Calculated properties

With HSE06, we obtain for Rh2NiCuAl4 (space group Amm2) (at 20 GPa) a calculated band gap of 0.0 eV.
With optB86b-vdW, we obtain for TiNiSi2 (space group Cmcm) (remark: doubtful: it includes the strain energy of another functional's geometry) a formation energy of -0.5 eV per atom.
With LDA, we obtain for Cr3GaTiSe8 (space group R3m) (spins up-up-down) a largest spin moment on one atom of 2.524 μB and an energy relative to the parallel start of 21.11 meV per Cr atom.
With rev-vdW-DF2, we obtain for PAt3 (space group R-3) (+1.5% biaxial strain in the (0001) plane, other dimensions held) a mean electron effective mass of 0.32 electron masses.
With r2SCAN, we obtain for La2Fe2O3S2 (space group I4/mmm) (under uniaxial strain of +2.4% in the [110] direction) a calculated band gap of 0.0 eV.
Calculations on V5Se4 (space group I4/m) (under biaxial strain of +0.75% in the (001) plane) with MVS (remark: doubtful: the average over energy may be far from the value at the Fermi level itself, and can even change the other way) yield a density of states within about 0.2 eV of the Fermi level of 0.729 states/eV per atom.
With QSGW, we obtain for HfSiO4 (space group F-43m) a calculated smallest direct gap of 8.842 eV.
With LDA, we obtain for Mo2PtS6 (space group P-3m1) a density of states within about 0.2 eV of the Fermi level of 0.276 states/eV per atom.
With r2SCAN, we obtain for ordered CdSiSb1.5P0.5 (space group C2) a calculated band gap of 0.8 eV.
Calculations on LuScB2O6 (space group R-3) with PBEsol yield a hole mass (harmonic mean over directions) of 1.397 m_e.
With LDA, we obtain for BaAu2O2 (space group I4_1/amd) a hole mass (harmonic mean over directions) of 0.400 m_e.
Calculations on HgSnSTe (space group P4/mmm) (external pressure of 2 GPa) with PBEsol yield a volume of 25 Å³ per atom.
With PET-MAD-S 1.6 (machine-learned potential), we obtain for Mo2NbW5 (space group Cmmm) a volume of 16 Å³ per atom.
With rev-vdW-DF2, we obtain for Ta2WS2Se4 (space group P3m1) a reflectance at 589 nm of 33.76 %, a refractive index at 589 nm of 3.694, an extinction coefficient at 589 nm of 0.522, a refractive index at 193 nm of 1.932 and an extinction coefficient at 193 nm of 2.220.
With r2SCAN, we obtain for FeBr3 (space group R-3) (remark: not the ground state) a largest spin moment on one atom of 3.904 μB. When it is measured, the ordered moment is 4.9 μB (single crystal, for Fe, 4.8 K, single-crystal neutron diffraction).
With HSE06, we obtain for Ba4SnCl10 (space group I4/m) a formation energy of -2.4 eV per atom.
With PBEsol, we obtain for Cu3In2Bi (space group Amm2) a density of states within about 0.2 eV of the Fermi level of 0.338 states/eV per atom.
With rSCAN, we obtain for Tl2GeClBr3 (space group Immm) a hole mass (harmonic mean over directions) of 0.147 m_e and a median energy of the optical transitions of 5.039 eV.
With PBEsol, we obtain for hexagonal Lu2O3 a lattice constant a of 3.563 Å, a lattice constant c of 5.718 Å, a density of 10.51 g/cm³ and a mean distance to the nearest neighbour of 2.215 Å. When Lu2O3 (Ia-3) is measured, the density is 9.4 g/cm³ (powder).
Calculations on ScAgCd2 (space group Fm-3m) with r2SCAN yield a formation energy of -0.2 eV per atom.
With PBEsol+SOC, we obtain for RuCo4Ga3 (space group P4/mmm) (remark: doubtful) a net magnetic moment of 0.1 μB per atom.
Calculations on Hf4NbCrN6 (space group Amm2) with PET-OMat-S (machine-learned potential) yield a formation energy of -1.4 eV per atom.
Calculations on FeNi (space group R-3m) with RPA@PBEsol (remark: doubtful: it includes the strain energy of another functional's geometry) yield a formation energy of 0.0 eV per atom.
Calculations on Ti3Mo4 (space group I4/mmm) (external pressure of 10 GPa) with vdW-DF2 yield a volume of 16 Å³ per atom.